First-principles data

| compound | space group | system | theory | result | observed |
|---|---|---|---|---|---|
| MgCdZn3S5 | R3m | - | RPBE | m<sub>h</sub>* (harmonic average over directions) 0.610 mₑ | - |
| PbSbAsO<sub>6</sub> | P-31c, no. 163 | -1.2% biaxial strain in the (0001) plane | PBEsol | m<sub>h</sub>* (harmonic average over directions) 0.629 mₑ; strain energy per atom 3.879 meV/atom; ⟨σ<sub>∥</sub>⟩ (tension positive) -3.645 GPa | - |
| Sb2SSeI2 | - | sheet | PBE+D3(BJ) | m<sub>h</sub>* (harmonic average over directions) 2.313 mₑ | - |
| AlGa<sub>2</sub>YN<sub>4</sub> | P-42m, no. 111 | - | PBE | m<sub>h</sub>* (harmonic average over directions) 1.242 mₑ | - |
| TaSc<sub>2</sub>KO<sub>6</sub> | P4mm, no. 99 | - | RPBE | m<sub>h</sub>* (harmonic average over directions) 1.822 mₑ | - |
| ZrIn<sub>2</sub>PbO<sub>6</sub> | R32, no. 155 | - | TPSS | m<sub>h</sub>* (harmonic average over directions) 1.981 mₑ | - |
| Ta2O5 | Pmmn | -2.25% biaxial strain in the (100) plane, other dimensions held | rev-vdW-DF2 | m<sub>h</sub>* (harmonic average over directions) 1.958 mₑ | - |
| cubic cesium lead tribromide | Pm-3m, no. 221 | +3% uniaxial strain along [110] | PBEsol | m<sub>h</sub>* (harmonic average over directions) 0.138 mₑ; strain energy per atom 1.548 meV/atom; uniaxial stress (tension positive) 0.437 GPa | unstrained CsPbBr3 (Pnma): hole mass = 0.24 m_e (single crystal, angle-resolved photoelectron spectroscopy) |